Ba3Tm2O5Cl2 in I4/mmm, no. 139; r2SCAN; bulk modulus 74 GPa
NaPb in I41/acd, no. 142; r2SCAN; gap slope with pressure -41.4 meV/GPa; theoretical gap slope with log volume 0.73 eV; theoretical least direct gap slope with log volume 1.02 eV; hydrostatic bulk modulus 17.7 GPa
CsBiCuBr6 in P1; r2SCAN+rVV10; sizes of spin moments (with spin-orbit coupling, Cu) 0.48 μB; net spin moment (with spin-orbit coupling) 0.99 μB per formula unit
Ni2FeO4 in Fd-3m; r2SCAN+U; absorption of a small sphere in water (400 to 700 nm) 10 μm²/μm³; absorption of a small sphere in water (700 to 1350 nm) 15 μm²/μm³
Au3P11 in Cm, no. 8; r2SCAN; theoretical least direct gap 1.06 eV; theoretical band gap with spin-orbit coupling 0.67 eV
Ca5Rh2Sn in I4/mcm, no. 140; r2SCAN; interband ε2 (3 eV) 9.6; interband ε2 (5 eV) 4.2
Cu6TaVTe8 in P-4m2, no. 115; r2SCAN+rVV10 shifted to the HSE06 gap; theoretical onset above band gap 0.48 eV; onset of direct absorption at 10 per μm 2.03 eV; direct absorption at 589 nm 16 per μm; efficiency of an ideal solar cell 0.5 μm thick by direct absorption 18.7 %
SrCaNi4Sn2 in P-6m2, no. 187; r2SCAN; wavelength (dip in reflectance) 600 nm; reflectance (dip in reflectance) 42 %
Cu2S in Imm2, no. 44; r2SCAN; quadrupole coupling size (S) 6.26 MHz; highest NQR line (S) 3.43 MHz
CsCl-type LiAg in Pm-3m; r2SCAN; volume 15.5 Å³/atom; vs measured: volume 15.90 Å³/atom (diffraction)
C15H16N2O5 in P21; r2SCAN+rVV10; volume 9.0 Å³/atom
Mg2Ag7Sn2Bi in Cmmm, no. 65; r2SCAN; reflectance (450 nm) 62 %; reflectance (550 nm) 65 %; reflectance (633 nm) 67 %; reflectance (650 nm) 68 %